Within rSCAN, Se (Pmc21, #26) (at 4 GPa) is found to have a calculated bandgap energy of 0.0 eV. Experiment gives Se (P3121) at ambient pressure a band gap of 1.81 eV.
Within rev-vdW-DF2, K3BaSe2Br (P4/mmm, #123) is found to have a direction-averaged hole mass mh (harmonic mean) of 0.478 mₑ, an isotropic shear modulus μ (Hill approximation) of 10.71 GPa, a VRH-averaged elastic modulus E of 27.20 GPa, a single-crystal elastic constant C11 of 47.71 GPa and a single-crystal elastic constant C12 of 6.83 GPa.
Hf2TiNbN4 (Pmmm, #47) (-1% biaxial strain in the (100) plane) was studied in PW91, where its calculated bandgap energy equals 0.0 eV.
Within r2SCAN, a 2D sheet of InS (-0.75% uniaxial strain in its plane, at right angles to a shortest lattice vector) is found to have an E_vac − E_VBM of 6.6 eV.
Ba5Nb2V2O15 (P-3m1, #164) was studied in PBE+U, where its maximum spin magnetic moment on a single atom equals 0.000 μ_B.
Ge2SbAlSe5 (P3m1) was studied in rev-vdW-DF2, where its V/N equals 23 Å^3/atom.
wurtzite GaP (P63mc) (+4.5% biaxial strain in the (11-20) plane) was studied in GFN1-xTB (tight binding), where its lowest zone-centre optic mode frequency (negative when imaginary) equals 75.12 cm⁻¹.
CsAu (Pm-3m) (-2.25% uniaxial strain along [111]) was studied in PBEsol, where its direction-averaged hole mass mh (harmonic mean) equals 0.100 mₑ.
Sm2Hf2O7 (Fd-3m) was studied in B3LYP+D3(BJ)-ATM, where its maximum spin magnetic moment on a single atom equals 4.908 μ_B.
AgCuAl2 (P-6m2) (-1.5% biaxial strain in the (0001) plane) was studied in PET-MAD-S 1.6 (machine-learned potential) (remark: without LO-TO splitting), where its highest Γ-point phonon frequency equals 288 cm⁻¹.
CoAu2InBi (P3m1, #156) was studied in SevenNet-l3i5 (machine-learned potential), where its formation energy per atom equals 0.2 eV atom⁻¹.
RbPbI2Br (P4/mmm, #123) (at 1.5 GPa) was studied in r2SCAN+D3(BJ) (remark: doubtful: it includes the strain energy of another functional's geometry), where its enthalpy with the Pmmm phase taken as zero equals 24.55 meV atom⁻¹.
Within PBE0@PBE, ZnGaAlO4 (Imma) (+4.5% biaxial strain in the (100) plane) is found to have a calculated bandgap energy of 5.0 eV.
AlN was studied in RPBE+D3, where its bulk elastic modulus equals 198 GPa. When AlN (P63mc) is measured, the bulk modulus is 200 GPa (polycrystal, ultrasonic).
WC (F-43m, #216) was studied in r2SCAN, where its formation energy per atom equals 0.4 eV atom⁻¹. In experiments on WC (P-6m2), the formation enthalpy is -38 kJ/mol (298 K).
Within PET-OMat-S (machine-learned potential), MnFeGa2 (P4/mmm, #123) is found to have a lowest zone-centre optic mode frequency (negative when imaginary) of 117.9 cm⁻¹.